DFT results

Al-Pb compound Al₁₂Pb [I4/mmm, #139], (1 0 1)-oriented surface | r2SCAN | surface energy σ 0.77 J m⁻²
BaBiS₂F [P4/nmm, #129] | HSE06+D3 | calculated minimum direct band gap 1.27 eV | bandgap calculated with spin–orbit coupling (SOC) 0.76 eV | calculated density 6.03 g/cm³ | E_hull (compound itself excluded from the hull) 38 meV/atom
manganese iron silicide (MnFe₄Si₃) [Amm2, #38], (1 0 0)-oriented surface | r2SCAN | COOH adsorption energy (r2SCAN) -1.43 eV | HCOO adsorption energy (r2SCAN) -2.50 eV | adsorption energy of COOH relative to that of HCOO at the r²SCAN level 1.069 eV
CsPbPS₄ [Pnma, #62] | r2SCAN | calculated density 4.10 g/cm³ | E_hull (compound itself excluded from the hull) -49 meV/atom | cohesion energy 3.52 eV per atom
BaTiF6 [R-3m] | r2SCAN | formation energy per atom -3.97 eV per atom
Ag₂HgGeSe₂S₂ [C2, #5] | HSE06 | formation energy per atom -0.30 eV per atom
La3Zn4Ga4 [Immm], (101) surface | r2SCAN | surface energy σ 1.19 J m⁻²
TlCdBr3 [Pnma] | r2SCAN | calculated bandgap energy 3.24 eV
barium tin sulfide (Ba₂Sn₃S₈) [C2/m, #12] | r2SCAN | calculated density 4.07 g/cm³ | E_hull (compound itself excluded from the hull) 57 meV/atom | cohesion energy 3.97 eV per atom
magnesium vanadium oxide (Mg₄V₂O₉) [P3̄c1, #165] | r2SCAN+U | calculated density 3.83 g/cm³ | E_hull (compound itself excluded from the hull) 66 meV/atom
thallium terbium selenide (TlTbSe₂) [R3̄m, #166] | r2SCAN | conduction-band density of states effective mass 3.41 mₑ | hole DOS mass 0.31 mₑ | smallest vertical gap to the next band up among states near the conduction band edge 0.14 eV | smallest principal value of the conduction-band effective mass tensor 0.50 mₑ | electron effective mass in the heaviest direction 6.27 mₑ | abs(E_c↑ − E_c↓) 0.00 eV
calcium rhodium silicide (Ca₂Rh₃Si) [R3̄m, #166], (011̄2)-oriented surface | r2SCAN | surface energy σ 1.35 J m⁻²
erbium manganese germanide (ErMn₂Ge₂) [I4/mmm, #139], (1 0 3)-oriented surface | RPBE (remark: on (103), next to Er and Mn) | RPBE activation energy for H₂ dissociation from the gas phase 1.07 eV | RPBE transition-state energy for H₂ dissociation 1.07 eV
titanium germanide (Ti₃Ge) [P4₂/n, #86], NSP calculation | r2SCAN+rVV10 | formation energy per atom -0.50 eV per atom
Bi₁₄O₂₀(SO₄) [Cm, #8] | HSE06 | calculated bandgap energy 4.04 eV
SiAs [P3̄m1, #164] | HSE06 | calculated minimum direct band gap 2.18 eV [experiment: SiAs (C2/m): band gap 1.45 eV (powder, diffuse reflectance)]